- tetragonal SnGaCsTe4 (#125): r2SCAN+rVV10 theoretical minimum direct band gap 0.97 eV
- Cu3Mg(OH)6Cl2 (R-3m): r2SCAN+rVV10 E_f -1.2 eV per atom
- RbYCdO3 (Cmcm), start: HSE06: GW (G₀W₀@HSE06) theoretical bandgap 4.5 eV
- Mn5O8 (R-3m): r2SCAN largest local moment 3.99 μ_B, magnetization 0.09 T, energy of the lowest non-ferromagnetic order relative to the ferromagnetic state -33 meV per magnetic atom; vs experimental value: Mn5O8 (C2/m): ordered moment 3.8 μB (for Mn, 9 K, neutron powder diffraction)
- Na2Si2O5 (Ccc2): HSE06 theoretical minimum direct band gap 6.32 eV
- rhombohedral Al2TlKO4 (#166): r2SCAN D_calc 4.60 g/cc, energy of cohesion 5.21 eV per atom
- hexagonal Bi2Sm3Te3 (#193): PBE D_calc 8.24 g/cc, energy above the convex hull of competing phases 136 meV/atom, total density of states (TDOS) at EF 0.94 per eV per atom
- monoclinic FeLu2O5 (#15): r2SCAN+U E_f -2.9 eV per atom
- monoclinic Th3Y4Te12 (#12): r2SCAN+rVV10 volume per atom 37 Å^3/atom
- hexagonal Ti5CSb3 (#193): r2SCAN D_calc 6.76 g/cc, energy of cohesion 4.96 eV per atom, total density of states (TDOS) at EF 0.84 per eV per atom
- monoclinic BeSiN2 (beryllium silicon nitride) (#8): HSE06 theoretical bandgap 5.5 eV
- tetragonal UNSe (#129): PBE D_calc 10.70 g/cc, energy above the convex hull of competing phases -142 meV/atom, energy of cohesion 6.12 eV per atom, total density of states (TDOS) at EF 1.57 per eV per atom
- LaAuAl (P63/mmc): r2SCAN volume per atom 24 Å^3/atom
- tetragonal Zn2Mn2As2Te (#119): HSE06 theoretical minimum direct band gap 1.29 eV
- monoclinic HfLuO2N (#11): HSE06 theoretical bandgap 4.5 eV
- monoclinic AgCsP2 (#12): r2SCAN+rVV10 net spin moment 0.0 μB per atom
- orthorhombic HfTe5 (hafnium pentatelluride) (#63): r2SCAN+rVV10 E_exf per unit area 16.5 meV Å⁻², ionisation energy of a free-standing layer 4.44 eV, isolated-layer net areal moment density m/A 0 μB per nm², theoretical band gap shift of the free-standing single layer relative to the bulk 0.00 eV, vacuum level difference across the freestanding monolayer 0.00 eV
- orthorhombic AuLaBaTe3 (#63): r2SCAN+rVV10 D_calc 7.06 g/cc, energy above the convex hull of competing phases -3 meV/atom, energy of cohesion 4.49 eV per atom
- orthorhombic Li4TiO4 (lithium orthotitanate) (#63): HSE06 theoretical minimum direct band gap 6.53 eV
- KZnSb (P63/mmc): optB86b-vdW theoretical minimum direct band gap 0.50 eV
- hexagonal ZnBaSi (#194): r2SCAN+rVV10 modulus of elasticity in shear 36 GPa, E 87 GPa
- tetragonal SrS2 (strontium disulfide) (#140): HSE06 theoretical minimum direct band gap 3.03 eV
- hexagonal ZnLa2Si2 (#194): r2SCAN D_calc 5.16 g/cc, energy above the convex hull of competing phases 91 meV/atom, energy of cohesion 4.40 eV per atom, total density of states (TDOS) at EF 0.42 per eV per atom
- SrV2O6 (Cc), no spin: r2SCAN E_f -2.8 eV per atom
- cadmium metagermanate perovskite: r2SCAN incompressibility 216 GPa
- trigonal Sc2KSbSe2 (#164): r2SCAN E_f -1.6 eV per atom
- orthorhombic VLi2Br4 (#65): r2SCAN+U D_calc 3.89 g/cc, energy above the convex hull of competing phases 2 meV/atom
- orthorhombic HB3O5 (#36): PBE volume per atom 7 Å^3/atom
- rhombohedral SnGaBa3H5 (#160), gap: HSE06, wavelength: 589, thickness: 500: r2SCAN with independent particles and HSE06's gap, at long wavelengths n(0) (IPA) 2.73, Δn(ω→0) in the IPA 0.363
- triclinic CuAgGdI5 (#2): r2SCAN volume per atom 37 Å^3/atom
- NbW2B6 (P6/mmm): r2SCAN volume per atom 9 Å^3/atom
- monoclinic B2H6 (diborane) (#12): r2SCAN+D4 E_f 0.0 eV per atom